DFT results

| crystal | space group | measured | theory | remark | result |
|---|---|---|---|---|---|
| rock-salt BaO | - | highest zone-centre phonon = 146 cm⁻¹ (infrared TO mode) | B3LYP | without LO-TO splitting | top zone-centre optical mode 99 cm⁻¹ |
| Fe2Ge3 | No. 116 | - | vdW-DF3-opt2 | - | magnetic moment per atom 0.00 μB per atom |
| CsErZnTe3 | No. 63 | volume = 35.01 Å³/atom (153 K, diffraction) | LAK | - | volume 37.8 Å³ per atom |
| CaMg2Bi2 | No. 164 | - | r2SCAN0 | - | theoretical band-gap energy 2.05 eV |
| AlB2-type MnB2 | No. 191 | Debye temperature = 630 K (calorimetric, low-temperature heat capacity) | MS2 | - | longitudinal elastic wave velocity 8.97 km/s; speed of sound (shear) 5.62 km/s; Debye temperature T_D 919 K |
| KIn(TeO3)2 | Pnma | - | r2SCAN+D4 | - | formation energy from the elements -1.53 eV per atom |
| La3S4 | I-43d | - | PBE+D3 | - | modulus of elasticity in shear (isotropic) 35.8 GPa; isotropic Young's modulus 93.7 GPa; ν (polycrystalline) 0.311; single-crystal elastic constant C11 132 GPa; single-crystal elastic constant C12 57.7 GPa; single-crystal elastic constant C13 57.7 GPa |
| Ba6BiB3S12 | No. 14 | volume = 25.68 Å³/atom (293 K, diffraction) | vdW-DF-cx | - | volume 24.7 Å³ per atom |